## MgZrN2 (#166)
DFT (PBEsol) results
computed band gap: 1.01 eV

## Sc2InAl2N5 (#160)
DFT (r2SCAN) results
computed band gap: 1.26 eV

## RuAl2 (Fddd), -1% biaxial strain in the (001) plane
DFT (PBEsol) results
computed band gap: 0.00 eV
experiment: unstrained RuAl2 (Fddd): band gap = 0.3 eV (polycrystal, 95% dense, Arrhenius fit of resistivity above 500 K)

## AlB3N3Sb (Cm)
DFT (r2SCAN) results
computed band gap: 0.00 eV

## Fe5Ga (Cmmm), -0.8% biaxial strain in the (001) plane
DFT (r2SCAN) results
computed band gap: 0.00 eV

## HgSb2Se2Cl2 (#12)
GW (G₀W₀@PBE) results
computed band gap: 1.49 eV

## BaPb2F6 (#71), external pressure of 5 GPa
SCAN results
computed band gap: 4.78 eV

## Cd2Br3Cl3 (#5)
evGW0@r2SCAN results
computed band gap: 5.69 eV

## Ca2CN2Cl2 (#12)
N12 results
computed band gap: 4.68 eV

## rock-salt barium telluride (#225)
hybrid DFT (HSE06) results
computed band gap: 2.33 eV

## InAl4P5 (Imm2)
evGW@r2SCAN results
computed band gap: 2.26 eV

## NiZnAs (F-43m)
HSEsol results
computed band gap: 0.00 eV

## BaSr5SSe3Te2 (#8), -0.8% [100] uniaxial strain
DFT (PBEsol) results
computed band gap: 1.63 eV

## Pb3SeTe2 (#164)
optB88-vdW results
computed band gap: 0.58 eV

## SrCa2SSe2 (#71), biaxially strained by -1.2% in the (001) plane
hybrid DFT (HSE06) results
computed band gap: 2.94 eV

## Al3BN4 (P-43m), +1% biaxial strain in the (110) plane
DD-RSH-CAM results
computed band gap: 5.42 eV

## TaRuAs (#216), biaxially strained by +1.5% in the (111) plane
GW (G₀W₀@r2SCAN) results
computed band gap: 0.76 eV

## Rb4AuBr3 (#65)
r2SCAN0 results
computed band gap: 4.89 eV

## MgBeGe2P4 (#82), biaxially strained by -3.6% in the (001) plane
LDA (VWN) results
computed band gap: 0.87 eV

## CsKPbF6 (#156)
hybrid DFT (HSE06) results
computed band gap: 5.87 eV

## orthorhombic BeSiN2 (Pna21), -1.6% biaxial strain in the (001) plane
DD-RSH-CAM results
computed band gap: 7.50 eV

## PtSe2 (Fd-3m)
hybrid DFT (HSE06) results
computed band gap: 1.31 eV
experiment: PtSe2 (1T, P-3m1): band gap = 0.62 eV (film, bilayer, scanning tunneling spectroscopy)

## 2H-YCuO2 (P63/mmc), -1% biaxial strain in the (0001) plane
DD-PBE0 results
computed band gap: 4.41 eV
experiment: unstrained YCuO2 (phase not stated): optical gap = 3.5 eV

## Hg3SSe2 (#156)
HISS results
computed band gap: 0.33 eV

## HfV3CN3 (#38), in the unit cell of HfNb3CN3
r2SCAN+SOC results
computed band gap: 0.00 eV

## infinite-layer CaCuO2, biaxially strained by +1.6% in the (110) plane
WC results
computed band gap: 0.00 eV
experiment: unstrained CaCuO2 (P4/mmm): band gap = 1.5 eV

## CoNiCuAl3 (P3m1), -1.6% biaxial strain in the (11-20) plane
hybrid DFT (HSE06) results
computed band gap: 0.00 eV

## RbBrF2 (#194)
rMGGAC results
computed band gap: 3.91 eV

## AgHg2InSe4 (I-42m), -3% biaxial strain in the (001) plane, other dimensions held
HISS results
computed band gap: 0.87 eV

## TiP2O6F2 (#164), biaxially strained by +0.75% in the (0001) plane
TASK results
computed band gap: 3.35 eV

## In2O3 (indium oxide) (#148), [11-20]–[1-100] shear strain: +0.75%
SCAN+rVV10 results
computed band gap: 1.68 eV
experiment: unstrained In2O3 (Ia-3): band gap = 2.7 eV (300 K, indirect)

## Sr2GeO4 (strontium orthogermanate) (#139)
B3LYP results
computed band gap: 4.87 eV